Simulation summary

At the revPBE level, NaPb (#123) (remark: doubtful) shows an average band velocity magnitude at EF of 9.523 10⁵ m/s. At the rSCAN level, Ge3SO6 (#63) (at 2 gigapascals) shows an electron effective mass of 0.61 m_0. According to DFT-PBEsol, BaCaBi (#139) has a cell volume per atom of 36.1 Å³ per atom. According to SevenNet-0 (machine-learned potential), Ni8SiGe7 (Pm) has a cell volume per atom of 13.4 Å³ per atom. At the DFT-PBEsol level, zinc blende gallium nitride (at 4 gigapascals) shows a bulk elastic modulus of 206 GPa. In the lab, GaN (4-coordinated) at ambient pressure shows a bulk modulus of 189 GPa. At the PET-OMat-S (machine-learned potential) level, RbCuInN2 (#115) shows a cell volume per atom of 20.3 Å³ per atom. According to DFT-PBEsol, B1 chromium nitride (remark: not the ground state) has a D_calc of 6.583 g/cm^3, a mean nearest-neighbour distance of 2.027 angstrom, a lattice parameter along the a axis of 4.053 angstrom and a ⟨d⟩ from the Cr site to its 6 NNs of 2.027 angstrom. Experiment gives it a density of 6.1 g/cm³ (NaCl type, X-ray density, X-ray powder diffraction) and a = 4.149 Å (face centred cubic). According to DFT-PBE, CrMnSi2 (#4) has a calculated electronic band gap of 0.00 eV. According to DFT-PBEsol, BaGe (Cmcm) (+2% uniaxial strain along [001]) has a DOS(EF) of 0.325 states/eV per atom, an E_strain of 1.817 meV/atom and a uniaxial stress (tension positive) of 1.059 GPa. According to DFT-r2SCAN, NdMn2Si2 (#139) (uniaxially strained by -1% along [001]) has a calculated electronic band gap of 0.00 eV. According to AM05, YAlBN3 (P3m1) has a directionally averaged hole effective mass (harmonic mean) of 0.888 m_0. At the DFT-PBE level, ordered In0.25Ga0.25Al0.5Sb (#8) shows a cell volume per atom of 31.7 Å³ per atom. At the r2SCAN+D3(BJ) level, CdHgBr4 (P-4m2) shows an electron effective mass of 0.32 m_0. At the MACE-MPA-0 (machine-learned potential) level, ZrGeO4 (zirconium germanate) (#115) (remark: without LO-TO splitting) shows a highest Γ-point phonon frequency of 670 cm⁻¹. In the lab, ZrGeO4 (I41/a) shows a highest zone-centre phonon of 802 cm⁻¹ (powder, Raman spectroscopy). At the PET-MAD-S 1.6 (machine-learned potential) level, InGa4Al3Sb8 (R3m) shows a bulk elastic modulus of 48 GPa. According to DFT-PBEsol, low quartz (silica) (-2.4% isotropic strain within the (0001) plane) has a cell volume per atom of 11.6 Å³ per atom. In the lab, unstrained SiO2 (P3221) shows a volume of 12.55 Å³/atom (diffraction).